Calculated properties

Stillinger-Weber (force field) run on Cd3STe2 (Cm), -2.4% biaxial strain in the (001) plane finished: volume = 29.8 Å³ per atom
vdW-DF-C09 run on SiSn (#51) finished: volume = 27.3 Å³ per atom
GFN1-xTB (tight binding) run on HfSi3C4 (P3m1), at 5 GPa finished: volume = 12.2 Å³ per atom
DFT-PBE run on Hf3Pt (P63/mmc), at 2.5 GPa finished: volume = 19.6 Å³ per atom
DFT-PBE run on niobia (#65) finished: volume = 14.2 Å³ per atom [observed: Nb2O5 (C2/c): volume = 11.91 Å³/atom (diffraction)]
DFT-PBE run on cobalt(II) carbonate (#167), antiferromagnetic order between adjacent (10-10) planes finished: volume = 9.5 Å³ per atom [observed: CoCO3 (R-3c): volume = 9.37 Å³/atom (diffraction)]
DFT-PBE run on TaVO5 (I4mm) finished: volume = 17.4 Å³ per atom [observed: TaVO5 (Pnma): volume = 16.19 Å³/atom (diffraction)]
PBE+U run on nickel tin oxide (Ni7SnO12) (#148) finished: volume = 9.6 Å³ per atom
PBE+D3 run on SnZnO2 (P4mm), at 1 GPa finished: volume = 15.1 Å³ per atom
LAK run on tantalum vanadium oxide (TaVO4) (#14) finished: volume = 11.4 Å³ per atom
PET-MAD-S 1.6 (machine-learned potential) run on cuprous sulfide (#216) finished: volume = 14.4 Å³ per atom [observed: Cu2S (P43212): volume = 15.02 Å³/atom (diffraction)]
PBE+D3(BJ) run on zinc(II) oxide (#136) finished: volume = 12.7 Å³ per atom [observed: ZnO (P63mc): volume = 11.90 Å³/atom (298 K, diffraction)]
PET-OMat-S (machine-learned potential) run on In4BrClI2 (Cm), at 1 GPa finished: volume = 33.8 Å³ per atom
PBE+D3(BJ) run on Bi2Sb2Se3Te3 (#8), 1.5 GPa finished: volume = 28.9 Å³ per atom
rigid-ion Morse (force field) run on MgZn2O3 (Cmc21), Cmc21 order with 56% unlike pairs finished: volume = 11.8 Å³ per atom
DFT-PBE run on titanium molybdenum nitride (TiMoN) (#65) finished: volume = 12.3 Å³ per atom
DFT-PBE run on Mg2Cd4ZnHgTe8 (#44), biaxially strained by +2% in the (001) plane finished: volume = 35.4 Å³ per atom
PET-OMAD-S (machine-learned potential) run on nickel platinum silicide (Ni3PtSi4) (#6) finished: volume = 12.6 Å³ per atom
DFT-PBEsol run on SrZrO3 (Pnma), -3% uniaxial strain along [010] finished: volume = 13.5 Å³ per atom [observed: unstrained SrZrO3 (Pnma): volume = 13.79 Å³/atom (diffraction)]
MACE-MPA-0 (machine-learned potential) run on zirconium molybdenum cobalt silicide (ZrMoCoSi2) (#119), biaxially strained by -0.5% in the (001) plane finished: volume = 15.2 Å³ per atom
DFT-r2SCAN run on tungsten molybdenum nitride (WMo3N4) (#10), biaxially strained by -1.2% in the (010) plane finished: volume = 9.8 Å³ per atom
DFT (LDA) run on WGe2SiO8 (Imm2), at 4 GPa finished: volume = 9.3 Å³ per atom
DFT-r2SCAN run on metallic rhodium, 7.5 GPa finished: volume = 13.6 Å³ per atom [observed: Rh (Fm-3m) at ambient pressure: volume = 13.75 Å³/atom (diffraction)]
optB88-vdW run on hafnium zirconium titanium telluride (HfZrTiTe6) (#156), biaxially strained by +1.5% in the (0001) plane finished: volume = 31.2 Å³ per atom